First-principles data

Within PBE, CaCd2 (space group P6/mmm) is found to have a volume of 27 Å³/atom. InBN2 (space group P-4m2) was studied in B3LYP, where its calculated smallest direct gap equals 2.456 eV. Within PBE, ordered AlP0.75As0.25 (space group R3m) is found to have a hole mass (harmonic mean over directions) of 0.338 m_e, a shear modulus (Hill average) of 46.24 GPa, a Young's modulus (Hill average) of 115.8 GPa, an elastic constant C11 of 148.1 GPa and an elastic constant C12 of 47.53 GPa. Within PBEsol, WRhCo2 (space group P4/mmm) (on the lattice of TaRhCo2) is found to have a mean distance to the nearest neighbour of 2.599 Å and a mean distance from the W site to its 12 nearest neighbours of 2.606 Å. Within GW (G0W0 from PBEsol), zinc-blende AlN is found to have a calculated smallest direct gap of 5.755 eV. Experiment gives AlN (F-43m) a smallest direct gap of 5.93 eV (film, spectroscopic ellipsometry). Within PBEsol, cubic BAs (+3% biaxial strain in (001), no Poisson relaxation) is found to have a calculated band gap of 0.7 eV. Experimentally, unstrained BAs (zincblende, F-43m) has a band gap of 1.82 eV. VN (space group P-62m) (on the lattice of TaN) was studied in vdW-DF-cx, where its calculated band gap equals 0.0 eV. In experiments on unstrained VN (NaCl type, Fm-3m), the band gap is 0 eV (a metal, no gap). Within PET-MAD-S 1.6 (machine-learned potential), antifluorite Li2Te (ε_[111] = -1.2%, uniaxial) is found to have a volume of 23 Å³/atom. As measured, unstrained Li2Te (Fm-3m) has a volume of 22.93 Å³/atom (diffraction).